Computed values

Compound; Symmetry; Method; V/N [Å^3/atom]; expt.
PrMn₇O₁₂; Im3̄, No. 204; r2SCAN+U; 10.4; -
RbMnN2; Fd-3m; r2SCAN; 15.7; -
NaSnSb; P6₃mc, No. 186; PBE; 32.7; -
Mn₆Ir₂N; C2/m, No. 12; r2SCAN; 13.0; -
cubic perovskite SrZrO₃; -; r2SCAN; 14.3; SrZrO3 (Pnma): volume 13.79 Å³/atom (diffraction)
MnFeCl₆; P3₁, No. 144; r2SCAN+U+rVV10; 21.2; -
LaCrO₄; I4₁/amd, No. 141; r2SCAN+U; 15.0; -
NaCu₂VSe₄; P1, No. 1; r2SCAN+rVV10; 23.1; -
Ag₂HgP₂; C2/m, No. 12; r2SCAN+rVV10; 20.9; -
SrPa₂O₆; P3₁12, No. 151; r2SCAN; 13.6; -
LuHfTaB₆; P6̄m2, No. 187; r2SCAN; 9.8; -
Cs₂MnCrO₄; I4̄, No. 82; PBE; 19.0; -